DFT results

With DFT-PBEsol, we obtain for Cu5Bi6O12 in P-1 a maximum local moment m_max of 0.54 Bohr magnetons, a magnetisation μ0M of 0.00 T and an energy gain of the FM state over the most stable alternative spin configuration of -4 meV per magnetic atom.
With DFT-r2SCAN, we obtain for V7S13 in P1 a shear modulus G of 34 GPa and a Young modulus of 81 GPa.
With DFT-r2SCAN, we obtain for Na2Pd9Hg in P4/mmm a density of 10.53 g/cm3, an energy above the convex hull of competing phases of 94 meV per atom, an energy of cohesion of 3.34 eV atom⁻¹ and a DOS at the Fermi level of 1.03 per eV per atom.
Calculations on NaCl-type zinc sulfide with G₀W₀@r2SCAN, before the exciton yield a calculated fundamental gap from G0W0 without electron–hole interaction of 0.88 eV.
Calculations on Ti2Hf4CsSi10Te2 in P-4m2 with r2SCAN+rVV10 yield an enthalpy of formation of -0.68 eV atom⁻¹.
With G0W0 with the Bethe-Salpeter equation (from r2SCAN), we obtain for RuSn7Zr24O64 in P-43m a calculated G0W0+BSE optical gap of 1.71 eV and a calculated exciton binding energy included in the optical gap of 1.89 eV.
With DFT-r2SCAN, we obtain for Co7Mg4P6 in Im-3m a compression modulus of 163 GPa.
With DD-RSH-CAM with spin-orbit coupling, we obtain for ordered Ba0.5Sr0.5O in R-3m a calculated energy band gap of 5.32 eV.
With r2SCAN+rVV10, we obtain for wurtzite BeSe in P63mc an atomic volume of 17.2 Å³/atom.
With DFT-r2SCAN, we obtain for the (103) surface of Ti6Ru3ZnAl2 in I4/mmm a surface energy γ of 1.91 J/m².
Calculations on stillwellite-type LaSiBO5 in P3_1 with a fit to the RPA's screening (on r2SCAN's bands) yield a screening parameter μ of 1.44 Å⁻¹.
Calculations on cubic double perovskite BYNO with G0W0 with spin-orbit coupling yield a calculated energy band gap of 4.92 eV. Measurements on it find a band gap of 3.8 eV (powder, diffuse reflectance).
Calculations on RbHf6N8 in P2/m with DFT-r2SCAN yield a shear modulus G of 56 GPa and a Young modulus of 143 GPa.
With r2SCAN+rVV10, we obtain for BiK7Te2 in Immm an enthalpy of formation of -0.91 eV atom⁻¹.
Calculations on Rh2(SO4)3 in R-3 with r2SCAN+rVV10 yield an atomic volume of 12.2 Å³/atom.
With DFT-r2SCAN, we obtain for Sr15LaTa7TcO24N8 in P1 a calculated energy band gap of 1.25 eV.